Calculated properties

Calculations on Au2BiScO4 (space group P-3m1) with MACE-MPA-0 (machine-learned potential) yield an elastic modulus C44 of 18.20 GPa, a Poisson's ratio ν_H in the Hill approximation of 0.375, a longitudinal sound speed in the polycrystalline material of 3.841 km s⁻¹, a transverse wave speed c_T in a polycrystalline solid of 1.717 km s⁻¹ and a Debye temperature derived from elastic moduli of 228.0 K.

With PET-MAD-S 1.6 (machine-learned potential), we obtain for Sc6InN7 (space group R-3m) an elastic modulus C44 of 136.0 GPa.

With MACE-MPA-0 (machine-learned potential), we obtain for Ga5N2P2As (space group I-4m2) an elastic modulus C44 of 42.26 GPa.

With EAM (force field), we obtain for Fe3CoPdNi (space group P4mm) (remark: doubtful: it relaxed to a cell whose proportions differ from the given one's by over 8%) an elastic modulus C44 of 107.2 GPa.

As measured, Pd (Fm-3m) has a C44 of 71.6 GPa (fcc). Calculations on fcc Pd with GGA-PBE yield an elastic modulus C44 of 63.26 GPa.

Calculations on Co4PtNi2Al (space group R-3m) with EAM (force field) yield an elastic modulus C44 of 47.16 GPa.

Calculations on Ga2Al3P4As (space group R3m) with PET-OMAD-S (machine-learned potential) yield an elastic modulus C44 of 35.97 GPa.

In the lab, Sn (I41/amd) shows a Poisson's ratio of 0.33 (293 K, annealed), a Vickers hardness of 0.0696 GPa (polycrystal, load 0.49 N, Vickers microhardness) and a transverse speed of sound of 1.67 km/s (polycrystal, 295 K). In the lab, Sn (metallic, I41/amd) shows a Debye temperature of 200 K. In the lab, Sn (phase not stated) shows a longitudinal speed of sound of 3.32 km/s (bulk (plate) velocity). Calculations on lonsdaleite-type Sn with GFN1-xTB (tight binding) yield an elastic modulus C44 of 17.53 GPa, a Poisson's ratio ν_H in the Hill approximation of 0.340, a hardness (Vickers, empirical estimate) of 3.135 GPa, a longitudinal sound speed in the polycrystalline material of 3.870 km s⁻¹, a transverse wave speed c_T in a polycrystalline solid of 1.907 km s⁻¹ and a Debye temperature derived from elastic moduli of 195.8 K.

With GFN1-xTB (tight binding), we obtain for ordered Sn0.875Si0.125 (space group P3m1) an elastic modulus C44 of 13.92 GPa, a Poisson's ratio ν_H in the Hill approximation of 0.360, a hardness (Vickers, empirical estimate) of 2.677 GPa, a longitudinal sound speed in the polycrystalline material of 3.847 km s⁻¹, a transverse wave speed c_T in a polycrystalline solid of 1.798 km s⁻¹ and a Debye temperature derived from elastic moduli of 188.8 K.

In experiments on Ca (Fm-3m), the C44 is 16.3 GPa (inelastic neutron scattering), the Poisson's ratio is 0.31 (fcc, polycrystal), the longitudinal speed of sound is 4180 m/s (fcc (A1), 348 K), the transverse speed of sound is 2210 m/s (fcc (A1), 348 K) and the Debye temperature is 226 K (calorimetric, fit of Debye model to heat capacity). With r2SCAN+D4, we obtain for fcc Ca (space group Fm-3m) an elastic modulus C44 of 18.46 GPa, a Poisson's ratio ν_H in the Hill approximation of 0.286, a longitudinal sound speed in the polycrystalline material of 4.561 km s⁻¹, a transverse wave speed c_T in a polycrystalline solid of 2.498 km s⁻¹ and a Debye temperature derived from elastic moduli of 237.0 K.

With PET-OMat-S (machine-learned potential), we obtain for Mn2NiCu (space group R3m) an elastic modulus C44 of 75.86 GPa, a Poisson's ratio ν_H in the Hill approximation of 0.271, a longitudinal sound speed in the polycrystalline material of 5.743 km s⁻¹, a transverse wave speed c_T in a polycrystalline solid of 3.221 km s⁻¹ and a Debye temperature derived from elastic moduli of 479.5 K.

Calculations on Si3As4 (space group P63/m) with GGA-PBE (remark: doubtful) yield an elastic modulus C44 of 11.18 GPa, a Poisson's ratio ν_H in the Hill approximation of 0.355, a longitudinal sound speed in the polycrystalline material of 4.551 km s⁻¹, a transverse wave speed c_T in a polycrystalline solid of 2.155 km s⁻¹ and a Debye temperature derived from elastic moduli of 245.3 K.